Computed values

Task: estimate the PBEsol result for PbSiP2 in P3m1.
Answer: ΔEf 0.06 eV/atom

Q: What does PET-OMat-S+D3(BJ) (machine-learned potential) give for Sr2CaGa3Sn3H3 in R3?
A: The minimum optical phonon frequency ω_min at the Γ point (imaginary modes negative) is 72.79 cm⁻¹.

Q: What does PBEsol give for SiSe2 in I-42d?
A: The crystal density is 4.048 g/cm^3, the average nearest-neighbour interatomic distance is 2.294 Å, the unit-cell edge length a is 5.800 Å, the length of lattice vector c is 9.072 Å and the average of the 2 shortest interatomic distances from the Se site is 2.294 Å.
Experiment gives SiSe2 (phase not stated) a density of 3.665 g/cm³.

Q: What does PBEsol+D3(BJ) give for indium(III) antimonide-IV in Cmcm, orthorhombic?
A: The calculated band gap is 0.00 eV.
Experiment gives InSb (cubic, F-43m) a band gap of 0.18 eV (300 K).

Task: estimate the PET-OMAD-S (machine-learned potential) result for C1 Nb1 S1 Sc1 in R3m, rhombohedral.
Answer: mean atomic volume 13.9 Å^3/atom

Q: What does PET-OMAD-S (machine-learned potential) give for Rh3AgB4 in Pmm2 (+0.5% uniaxial strain along [001]) (remark: doubtful: it relaxed to a cell whose proportions differ from the given one's by over 8%)?
A: The E_strain is 0.204 meV atom⁻¹ and the σ (uniaxial, tension positive) is 1.115 GPa.

Q: What does PBE give for Zr2NbSiO8 in Cmmm (remark: doubtful)?
A: The density of states within about 0.4 eV of the Fermi energy is 0.214 states/eV per atom.

Task: estimate the PBE+U result for Cs4MnSn2O7 in P-1.
Answer: max. atomic spin moment ms 4.570 μB

Q: What does GW (G₀W₀@PBE) give for wurtzite ZnO in P63mc?
A: The calculated band gap is 1.83 eV.
When it is measured, the band gap is 3.2 eV (300 K).

Q: What does PBEsol give for Hf1 O6 Sr2 Ti1 in P4/mmm, tetragonal (-1.5% equibiaxial strain in (100))?
A: The length of lattice vector c is 3.958 Å, the crystal density is 6.594 g/cm^3, the average nearest-neighbour interatomic distance is 2.118 Å, the minimum distance from Hf to its nearest neighbors is 1.979 Å, the longest Hf bond length in the first coordination shell is 2.042 Å and the strain perpendicular to the (100) plane is 1.027 %.

Q: What does PBE+D3(BJ) give for WReS3Se in P3m1?
A: The crystal density is 8.375 g/cm^3, the average nearest-neighbour interatomic distance is 2.420 Å, the unit-cell edge length a is 3.219 Å, the length of lattice vector c is 12.05 Å and the average of the 6 shortest interatomic distances from the Re site is 2.387 Å.

Q: What does PET-OMat-S (machine-learned potential) give for Ag1 Ni5 Sn2 in Amm2, orthorhombic?
A: The minimum optical phonon frequency ω_min at the Γ point (imaginary modes negative) is 71.01 cm⁻¹.

Q: What does PET-OMAD-S (machine-learned potential) give for cubic perovskite SrNbO3 (-1% [001] uniaxial strain)?
A: The E_strain is 1.334 meV atom⁻¹ and the σ (uniaxial, tension positive) is -3.352 GPa.

Q: What does LDA give for Ge3SiS8 in R-3m?
A: The mean atomic volume is 18.2 Å^3/atom.

Task: estimate the PBE result for Mg2Cd3Hg3Te8 in P222.
Answer: CBM effective mass 0.04 m_e

Q: What does optB88-vdW give for Re1 S3 Te1 Zr1 in P3m1, trigonal (-1.2% equibiaxial strain in (0001))?
A: The calculated band gap is 0.00 eV.

Task: estimate the PBE+D3(BJ) result for In5NP3As in Cc (Cc order with 42% unlike pairs).
Answer: energy relative to the Cm ordering -0.931 meV atom⁻¹

Task: estimate the PET-MAD-S 1.6+D3(BJ) (machine-learned potential) result for O6 Si2 Ti1 in C222, orthorhombic (+1.2% equibiaxial strain in (100)).
Answer: E_strain 2.012 meV atom⁻¹ and average in-plane stress (tensile positive) 1.785 GPa

Task: estimate the HSE06 result for Al2 Ga1 In1 O1 S5 in P1, triclinic.
Answer: calculated band gap 2.50 eV

Q: What does PBE give for Au in Fm-3m?
A: The mean atomic volume is 18.1 Å^3/atom.
Measurements on it find a volume of 16.96 Å³/atom (diffraction).

Q: What does SevenNet-0 (machine-learned potential) give for Al2 As3 In2 Sb1 in R3m, rhombohedral?
A: The bulk modulus B is 51 GPa.

Task: estimate the PBE result for lead metastannate in C2/m, monoclinic.
Answer: ΔEf -1.40 eV/atom

Task: estimate the MACE-MPA-0 (machine-learned potential) result for Ag2TaNbO6 in R3 (-1% biaxial strain in the (0001) plane).
Answer: E_strain 1.876 meV atom⁻¹ and average in-plane stress (tensile positive) -2.428 GPa

Task: estimate the LDA result for Mo2 S7 Se1 Sn2 in P3m1, trigonal (+0.5% [11-20] uniaxial strain).
Answer: mean atomic volume 19.1 Å^3/atom